We ran HSE06@PBE on the (100) monoclinic ordered Si$_{1.5}$Ge$_{0.5}$C surface [C2, #5] (14.9 Å thick film) and found that its calculated direct gap E$_{g}$,dir is 0.748 eV.
When tetragonal O$_{6}$RuSr$_{2}$Ti [I4/m, #87] is calculated with PBE, the volume per atom is 12.3 Å³/atom.
We ran r2SCAN on a sheet of FeNiS$_{2}$ and found that its DOS near E$_{F}$ (about ±0.4 eV) is 0.769 states/eV per atom, its spin polarisation near the Fermi level is 29.43 % and its largest local spin magnetic moment μ$_{spin}$ is 2.944 Bohr magnetons.
In the lab, VO2 (P21/c) shows a work function of 4.81 eV. We ran r2SCAN on the (100) surface of rutile VO2 [P42/mnm] (4.5 Å film) and found that its work function Φ is 5.68 eV.
When the (100) monoclinic Ni$_{3}$Pt$_{2}$ surface [C2/m, #12] (11.2 Å thick film) is calculated with PBE, the DOS near E$_{F}$ (about ±0.2 eV) is 1.581 states/eV per atom, the spin polarisation near the Fermi level is -68.87 % and the largest local spin magnetic moment μ$_{spin}$ is 0.841 Bohr magnetons.
When a sheet of rhombohedral GeI$_{2}$LaY [R3m, #160] (1L) is calculated with r2SCAN+rVV10 (remark: doubtful), the CBM depth below vacuum is 4.50 eV.
In experiments on bulk CdSe (P63mc), the band gap is 1.8 eV (295 K). When the (10$\bar{1}$0) wurtzite cadmium selenide surface [P6$_{3}$mc, #186] (11.1 Å thick film) is calculated with LDA, the calculated direct gap E$_{g}$,dir is 1.044 eV.
We ran LDA on the (110) surface of SnGeSb2 [I-42d] (8.6 Å film) and found that its γ$_{surf}$ is 0.49 J/m².
We ran r2SCAN+D3(BJ)-ATM on the (110) zircon-type hafnium orthosilicate surface (7.0 Å thick film) and found that its CBM depth below vacuum is 3.30 eV.
When the (11-20) surface of Ga2NP [P3m1] (3.5 Å film) is calculated with r2SCAN, the γ$_{surf}$ is 0.35 J/m².
We ran HSE06@PBE on a sheet of Ga4TeSeS2 (remark: doubtful) and found that its CBM depth below vacuum is 3.38 eV.
Experiment gives Cu3BiS3 (P212121) a formation enthalpy of -210 kJ/mol (at 298 K, by electromotive force measurements). We ran PET-OMAD-S (machine-learned potential) on Cu3BiS3 [P212121] and found that its heat of formation is -0.25 eV per atom.
We ran HSE06@PBE on trigonal C$_{2}$HfSi [P3m1, #156] and found that its calculated E$_{gap}$ is 1.90 eV.
We ran PBEsol on monoclinic O$_{3}$PbSn$_{2}$ [P2$_{1}$/m, #11] and found that its shortest interatomic contact is 2.164 angstrom.
When a neutral Sb self-interstitial in tetragonal Na$_{2}$OSb$_{2}$Ti$_{2}$ [I4/mmm, #139] (35-atom supercell) is calculated with PBE, the DOS near E$_{F}$ (about ±0.4 eV) is 0.447 states/eV per atom.
We ran r2SCAN on a Bi atom occupying a Ge lattice site (site 3 of 6) in monoclinic Ge$_{6}$Sc$_{5}$Ta$_{5}$ [Pm, #6] (16.7% Bi doping) and found that its DOS near E$_{F}$ (about ±0.4 eV) is 0.634 states/eV per atom.
We ran EAM (force field) on monoclinic AlCu$_{5}$ [P2/m, #10] and found that its frequency of the lowest Γ-point optical mode (negative values denote imaginary frequencies) is 93.91 cm^-1.
We ran PBE on Ge substituting for Si (site 4 of 4) in HfTi3Si4 [Pm] (12.5% Ge) and found that its lattice parameter a is 5.102 angstrom, its lattice parameter b is 3.695 angstrom, its unit-cell edge length c is 6.674 angstrom, its average distance from the dopant site to its 9 nearest neighbors is 2.656 angstrom and its relative change in mean atomic volume is 0.998 %.
We ran r2SCAN on hexagonal BGaSiTi$_{6}$ [P$\bar{6}$, #174] and found that its Ti$_{6}$BSi$_{2}$–Ti$_{6}$BGa$_{2}$ mixing energy (P$\bar{6}$2m endmembers as reference) is 0.910 meV/atom.
When WReS2TeSe [Pm, #6] is calculated with PBE, the DOS near E$_{F}$ (about ±0.4 eV) is 0.405 states/eV per atom.
We ran PBEsol on the (11$\bar{2}$0) hexagonal CdPb surface [P$\bar{6}$m2, #187] (6.8 Å thick film) and found that its γ$_{surf}$ is 0.31 J/m².
When the (111) surface of Co [Fm-3m] (14.0 Å film) is calculated with WC, the DOS near E$_{F}$ (about ±0.2 eV) is 1.084 states/eV per atom, the spin polarisation near the Fermi level is -70.93 % and the largest local spin magnetic moment μ$_{spin}$ is 1.762 Bohr magnetons.
We ran MACE-MPA-0 (machine-learned potential) on Nb substituting for W in 2H-WS2 [P63/mmc] (1 in 8) (remark: doubtful: it includes the strain energy of another functional's geometry) and found that its energy of substitution is -0.12 eV.
Measurements on DyVO4 (I41/amd) find an ordered moment of 9 μB (for Dy, 1.85 K). When DyVO4 [I41/amd] is calculated with PBEsol, the DOS near E$_{F}$ (about ±0.4 eV) is 0.977 states/eV per atom, the spin polarisation near the Fermi level is -100 % and the largest local spin magnetic moment μ$_{spin}$ is 4.858 Bohr magnetons.